Computed values

According to r²SCAN, cubic boron arsenide in #216 (+2.4% (111) biaxial strain) has a theoretical band gap of 1.3 eV. In experiments on unstrained BAs (zincblende, F-43m), the band gap is 1.82 eV.
According to GW (G₀W₀@PBE), rock-salt sodium bromide (at 2 GPa) has a theoretical band gap of 6.9 eV. In experiments on NaBr (NaCl structure, Fm-3m) at ambient pressure, the band gap is 7.5 eV.
At the HSE06@PBE level, tetragonal LaOCl in P4/nmm shows a theoretical band gap of 6.3 eV.
At the r²SCAN level, the La-Cu compound LaCu2 in #191 ([0001] axis strained uniaxially by +2.4%) shows a theoretical band gap of 0.0 eV.
At the HSE06@PBE level, wurtzite zinc sulfide (-3% biaxial strain in (11-20), no Poisson relaxation) shows a theoretical band gap of 3.8 eV. As measured, unstrained ZnS (2H, P63mc) has a band gap of 3.91 eV (2 K, gap at Gamma).
At the HSE06 level, α-germanium telluride (-3% (0001) biaxial strain) (remark: doubtful: so small a gap may close between the k-points) shows a theoretical band gap of 0.0 eV. Experiment gives unstrained GeTe (R3m) an optical gap of 0.5 eV.
At the GW (G₀W₀@LDA) level, oldhamite (calcium sulfide) (at 2 GPa) shows a theoretical band gap of 4.0 eV. Experiment gives CaS (Fm-3m) at ambient pressure a band gap of 4.41 eV.
According to r²SCAN, rhombohedral antimony (at 1.5 GPa) has a theoretical band gap of 0.0 eV. As measured, Sb (amorphous) at ambient pressure has a band gap of 0.1 eV.
According to GW (G₀W₀@PBE), beta-silicon carbide has a theoretical band gap of 2.2 eV. In the lab, SiC (F-43m) shows a band gap of 2.3 eV.
At the RPBE level, Al2AsSb in #115 (at 1 GPa) shows a theoretical band gap of 0.8 eV.
At the HSE06@PBE level, indium aluminum phosphide (InAlP2) in #156 shows a theoretical band gap of 2.2 eV. When In0.5Al0.5P (zincblende random alloy, F-43m) is measured, the smallest direct gap is 2.6 eV (film, low-temperature optical absorption).
At the WC level, α-lithium gallate in #166 shows a theoretical band gap of 4.0 eV. As measured, LiGaO2 (orthorhombic, Pna21) has a band gap of 5.6 eV.
At the r²SCAN level, Ta3HfC4 in Pm-3m shows a theoretical band gap of 0.0 eV.
According to LDA, TiW3 in P4/mmm has a theoretical band gap of 0.0 eV.
According to r²SCAN, defect chalcopyrite HgAl2S4 has a theoretical band gap of 2.5 eV.
At the PBE level, cadmium zinc selenide (CdZnSe2) in #160 (in the MgZnSe2 lattice) shows a theoretical band gap of 0.7 eV. When unstrained CdZnSe2 (alloy, F-43m) is measured, the band gap is 2.1 eV (experimental value quoted from Adachi's 2009 compilation).